| formula | symmetry | system | functional | remark | result | observed |
|---|---|---|---|---|---|---|
| AlGaCdSeS₂Te | P1 | on the lattice of MgGaAlSeS2Te | vdW-DF3-opt2 | - | calculated minimum direct band gap 1.488 eV | - |
| RuCa₄N₄ | P1̄ | - | LDA | doubtful: it includes the strain energy of another functional's geometry | ΔHf -1.0 eV per atom | - |
| AgLaOSe | P4/nmm | +2% uniaxial strain along [001] | r²SCAN | - | total (electronic + ionic) dielectric constant 23 | - |
| MnSbO₂I | P2₁/m | on the lattice of CdSbO2I | HSE | without LO-TO splitting | highest-frequency Γ mode without LO–TO splitting 548 cm-1 | - |
| Zn₂GeSiSb₄ | I4̄ | - | r²SCAN | - | frequency of the lowest Γ-point optical mode (negative values denote imaginary frequencies) 57.46 cm-1; average κL at 300 K 17.19 W/(m·K); lattice thermal conductivity κ⊥ (normal to c) at 300 K 17.19 W/(m·K); c-axis lattice thermal conductivity at 300 K 17.19 W/(m·K); average lattice thermal conductivity of the isotopically pure crystal at 300 K 17.64 W/(m·K) | - |
| KNa2TlBrCl3 | Pm | -1.5% biaxial strain in the (001) plane | GGA-PBEsol | - | E_strained − E_unstrained 1.123 meV atom⁻¹; half-trace of the in-plane stress tensor (compression negative) -0.445 GPa | - |
| AuMg₅ | P4/mmm | - | MS-B86bl | - | calculated electronic band gap 0.0 eV | - |
| LiNaKP | R3m | - | PET-OMat-S (machine-learned potential) | - | ΔHf -0.4 eV per atom | - |
| CdAu₂GeTe₄ | I4̄2m | - | r²SCAN | - | ΔHf -0.1 eV per atom | - |
| MgVO2 | C2/m | +2% uniaxial strain along [100], other dimensions held | PBEsol+U | - | magnetic moment 0.0 μ_B/atom | - |
| AgSrAsO₄ | Cmcm | on the lattice of CaAgAsO4 | HSE | - | calculated minimum direct band gap 4.178 eV | - |
| Pd₅CdAs | P4/mmm | - | GGA-PBEsol | - | DOS within ~0.2 eV of EF 0.368 states/eV per atom | - |
| PbCdSTe | R3m | - | LDA | - | K0 31 GPa | - |
| CuAuAg4 | C2/m | - | r2SCAN+D3(BJ)+SOC | - | DOS within ~0.4 eV of EF 0.249 states/eV per atom | - |
| Y₂SeH₄ | R3̄m | - | HSE | - | calculated electronic band gap 1.9 eV | - |
| Hg₂Mg₂Se₃Te | P3m1 | - | evGW@r2SCAN | - | calculated minimum direct band gap 0.850 eV | - |
| PbRu2O6 | P-31m | on the lattice of PbMn2O6 | HSE12s | doubtful | calculated minimum direct band gap 0.546 eV | - |
| Cd5SSeTe3 | R3m | - | BEEF-vdW | - | calculated electronic band gap 0.2 eV | - |
| ε-dititanium nitride | - | - | r²SCAN | - | volume per atom 12 Å³/atom | volume 12.37 Å³/atom (diffraction) |
| Bi₃Hf₂Cu | P4̄m2 | - | vdW-DF-cx | - | calculated electronic band gap 0.0 eV | - |
| HfSn2 | I4/mcm | - | r²SCAN | - | calculated electronic band gap 0.0 eV | - |
| L12 zirconium trialuminide | Pm3̄m | - | GGA-PBEsol | without LO-TO splitting | highest-frequency Γ mode without LO–TO splitting 329 cm-1 | - |
| Cd4MgZnSe5Te | Cm | - | r2SCAN-L | doubtful: it includes the strain energy of another functional's geometry | enthalpy of mixing ΔH_mix from the Cm end members Cd₄Zn₂Se₅Te and Cd₄Mg₂Se₅Te 8.950 meV atom⁻¹ | - |
| ScGaInP₃ | P6₃mc | - | PET-MAD-S 1.6 (machine-learned potential) | without LO-TO splitting | highest-frequency Γ mode without LO–TO splitting 383 cm-1 | - |
| CuLa₂LiO₂S₂ | P4̄m2 | - | rMS-RPBEl | - | calculated electronic band gap 2.3 eV | - |
| Al₃Cu₂IrY₃ | P6̄2m | - | LDA | - | DOS within ~0.2 eV of EF 0.846 states/eV per atom | - |
| ordered Sc₀.₆Al₀.₄N | R3̄m | +1% biaxial strain in the (0001) plane | r2SCAN-L | - | volume per atom 10 Å³/atom | - |
| SnNa₂GeTe₄ | Fmm2 | - | HSE | - | calculated electronic band gap 0.9 eV | - |
| HfZrMoIr | F-43m | - | BEEF-vdW | - | frequency of the lowest Γ-point optical mode (negative values denote imaginary frequencies) 134.8 cm-1 | - |
| Ga2AlN3 | I-4m2 | -1.6% uniaxial strain along [110] | PET-OMAD-S (machine-learned potential) | - | E_strained − E_unstrained 1.424 meV atom⁻¹; applied uniaxial stress (σ > 0 for tension) -2.562 GPa | - |
| Ti₂W₄C₃Si₃ | P3m1 | - | r²SCAN | - | volume per atom 13 Å³/atom | - |
| Al₃VZr₂ | R3̄m | +1.2% uniaxial strain along [0001] | HSE | - | DOS within ~0.2 eV of EF 0.423 states/eV per atom; spin polarisation of the electronic states near the Fermi level 12.45 %; largest single-site spin moment (m_max) 2.046 μ_B; E_strained − E_unstrained 1.759 meV atom⁻¹; applied uniaxial stress (σ > 0 for tension) 2.496 GPa | - |